Calculated properties

silver(I) iodide (#216)
functional: r²SCAN+rVV10
volume: 34.6 Å³/atom
measured: volume = 34.31 Å³/atom (diffraction)

Mg3Nb2O8 (#12)
functional: r2SCAN
band edge's slope at 300 K (conduction edge at a fixed lattice): -0.53 meV/K
band edge's zero point shift (conduction edge at a fixed lattice): -456 meV
band edge's shift at 300 K (conduction edge at a fixed lattice): -535 meV